Calculated properties

crystal, space group, system, observed, functional, remark, result
CrTeO₆, "P2₁, #4", no spin, -, r2SCAN+rVV10, -, mass density 4.43 g/cm³; cohesion energy 4.21 eV/atom
(010) Ni₃Ir₂Zn₄GeSb surface, "Cmmm, #65", slab: large, -, r2SCAN meta-GGA, -, hydrogen adsorption energy calculated with the r²SCAN functional -0.36 eV; adsorption energy of CO calculated with the r²SCAN functional -0.04 eV; r²SCAN adsorption energy difference ΔE_H − ΔE_CO -0.32 eV
Zn2Be8PoTe9, P1, -, -, r2SCAN+rVV10, -, mass density 5.46 g/cm³; energy above the lowest-energy combination of other phases 17 meV atom⁻¹; cohesion energy 3.40 eV/atom
Cs₂HgSiTe₄, "P-1, #2", -, -, r2SCAN+rVV10, -, atomic volume 40 A^3/atom
ordered ZrSe₁.₅S₁.₅, "P2₁/m, #11", -, -, HSE06 hybrid DFT, -, theoretical smallest valence-to-conduction band separation at the same k-point 1.10 eV; theoretical band gap with SOC 0.93 eV
RuTaO₄, "I4₁md, #109", -, -, r2SCAN meta-GGA, -, shear modulus G 99 GPa; modulus of elasticity 264 GPa
Ac₆AsS₅, "C2/m, #12", -, -, r2SCAN meta-GGA, -, mass density 7.57 g/cm³; energy above the lowest-energy combination of other phases -2 meV atom⁻¹; cohesion energy 5.46 eV/atom; Fermi-level density of states 0.43 per eV per atom
(310) MgCoGa₂ surface, "I4/mmm, #139", -, -, r2SCAN meta-GGA, perhaps lowered by a distortion, surface energy 0.6 J m-2
Cu₂ZnSnTe₃Se, "Cm, #8", -, -, r2SCAN+rVV10, -, elongation of the Wulff shape 1.02; Wulff shape flatness 1.08; proportion of the equilibrium particle surface occupied by the dominant facet type 20 %; area-weighted mean surface energy from the Wulff construction 0.50 J m-2; nanoparticle formation energy (size 5 nm) -0.185 eV/atom; sphericity Ψ of the equilibrium particle shape 0.95
Pb2Sc12N8S3, P-6m2, -, -, r2SCAN meta-GGA, -, atomic volume 15 A^3/atom
ordered GeSe₀.₇₅S₀.₂₅, "P6₃mc, #186", -, "GeSe0.75S0.25 (alloy, Pnma): band gap 1.27 eV (nanostructure, diffuse reflectance)", HSE06 hybrid DFT, -, theoretical smallest valence-to-conduction band separation at the same k-point 0.35 eV; theoretical band gap with SOC 0.34 eV
thallium iridate, "P3₁21, #152", neutral vacancy on the O sublattice (V(O)), -, r2SCAN meta-GGA, -, change in total cell magnetization due to one vacancy -2.54 μB
Mo₂NiPt₃, "Pmmn, #59", -, -, r2SCAN meta-GGA, -, atomic volume 14 A^3/atom
Rb₃AsSe₃, "P2₁3, #198", -, -, r2SCAN+rVV10, -, shear modulus G 7 GPa; modulus of elasticity 18 GPa
KTl₃V₂O₇, "P3, #143", -, -, HSE06 hybrid DFT, -, theoretical band gap 3.2 eV
Sc₃Hg₄N₂, "P-3m1, #164", -, -, r2SCAN+rVV10, -, atomic volume 17 A^3/atom
Li8PbBi2ZnO12, P2, -, -, r2SCAN meta-GGA, -, shear modulus G 50 GPa; modulus of elasticity 127 GPa
anatase-type ZrO2, I41/amd, -, ZrO2 (phase not stated): band gap 5.8 eV, r2SCAN0, -, theoretical band gap 6.8 eV
nickel chromate, "Cmcm, #63", -, -, r2SCAN meta-GGA, -, mass density 4.27 g/cm³; energy above the lowest-energy combination of other phases -91 meV atom⁻¹; cohesion energy 4.90 eV/atom
ScTiC₂, "R-3m, #166", -, -, r2SCAN meta-GGA, -, shear modulus G 122 GPa; modulus of elasticity 307 GPa
La₄CuAu₂As₈, "Cm, #8", -, -, r2SCAN meta-GGA, -, atomic volume 23 A^3/atom
tin telluride, "Cmcm, #63", -, "SnTe (NaCl type, Fm-3m): bulk modulus 42 GPa (mean cation polyhedral modulus, equals crystal's by symmetry)", r2SCAN+rVV10, -, bulk modulus B_0 30 GPa
MnFeNi₄Rh₂, "P4mm, #99", -, -, r2SCAN meta-GGA, -, maximum magnetic moment on an individual atom 3.61 μB; saturation magnetization 1.27 T; absolute spin polarisation at the Fermi level 11 %; E(lowest non-FM order) − E(FM) 17 meV per magnetic atom
(2-1-11) Mg₂Zn surface, "P-3, #147", -, -, r2SCAN meta-GGA, -, surface energy 0.8 J m-2